compound, space group, case, theory, remark, result, experimental value
Ruddlesden-Popper barium orthostannate, -, -, r2SCAN meta-GGA, -, "lowest ω_opt(Γ) (< 0 if imaginary) 90.64 cm⁻¹; lattice thermal conductivity (κ_xx + κ_yy + κ_zz)/3 at 300 K 5.850 W m-1 K-1; κ_L perpendicular to c at 300 K 6.487 W m-1 K-1; c-axis phonon thermal conductivity κ_ph at T = 300 K 4.578 W m-1 K-1; mean phonon thermal conductivity κ_ph at 300 K, excluding phonon-isotope scattering 5.881 W m-1 K-1", -
BiTlF6, "R-3, #148", -, DFT (PBEsol), -, ρ 5.653 g/cc; mean distance to the closest neighbouring atom 2.184 Å, -
La6P4TeSe, "C2/m, #12", -, DFT-LDA, -, average volume per atom 27.4 Å3/atom, -
TaNb2Au6, "R-3m, #166", -, r2SCAN meta-GGA, -, a-axis length 8.063 Å; c 8.237 Å; ρ 16.63 g/cc; mean distance to the closest neighbouring atom 2.702 Å; shortest center-to-vertex distance in the Au coordination polyhedron 2.685 Å; distance from gold to the furthest atom in its first coordination sphere 3.022 Å, -
Au5Se, "P-62m, #189", -, HSE06 hybrid DFT, -, DOS within ~0.2 eV of E_F 0.134 states/eV per atom, -
MoRhAg, "Imm2, #44", -, HSE06 hybrid DFT, -, ΔE_f 0.24 eV atom⁻¹, -
CuInTe2, I-42d, -, PET-OMAD-S (machine-learned potential), -, "lattice thermal conductivity (κ_xx + κ_yy + κ_zz)/3 at 300 K 6.628 W m-1 K-1; κ_L perpendicular to c at 300 K 6.714 W m-1 K-1; c-axis phonon thermal conductivity κ_ph at T = 300 K 6.458 W m-1 K-1; mean phonon thermal conductivity κ_ph at 300 K, excluding phonon-isotope scattering 6.712 W m-1 K-1", "thermal conductivity = 5.4 W/(m K) (300 K), thermal conductivity = 4.9 W/(m K) (chalcopyrite, 300 K)"
LiICl2, "P63/mmc, #194", -, PET-OMat-S (machine-learned potential), -, ΔE_f -1.12 eV atom⁻¹, -
Ta2WTi, "F-43m, #216", -, HSEsol, -, DOS within ~0.2 eV of E_F 1.095 states/eV per atom; mean Fermi speed 6.027 10⁵ m/s, -
Ga3P2Sb, Cm, -, r2SCAN meta-GGA, without LO-TO splitting, highest Γ-point phonon frequency 367 cm⁻¹, "Ga3P2Sb (alloy, F-43m): highest zone-centre phonon = 335 cm⁻¹ (film, Raman scattering)"
MnCr7, "I4/mmm, #139", -, DFT (PBEsol), doubtful, average volume per atom 11.1 Å3/atom, -
NbAl, "Fd-3m, #227", -, DFT-LDA, without LO-TO splitting, highest Γ-point phonon frequency 315 cm⁻¹, -
ScGa3, "Fm-3m, #225", -, DFT (PBEsol), -, DOS within ~0.2 eV of E_F 0.679 states/eV per atom; mean Fermi speed 6.637 10⁵ m/s, -
Zr3TaN4, "Pmm2, #25", -, TM, doubtful: it includes the strain energy of another functional's geometry, ΔE_f -1.67 eV atom⁻¹, -
RhPt2Sn, "P4/mmm, #123", uniaxial [110] strain of -2.4%, PET-OMat-S (machine-learned potential), -, E_strained − E_unstrained 6.547 meV per atom; uniaxial stress (tension positive) -5.995 GPa, -
Ga3AlPAs3, Pmm2, +1.5% uniaxial strain along [010], r2SCAN+D3(BJ), -, theoretical E_g^dir 1.336 eV, -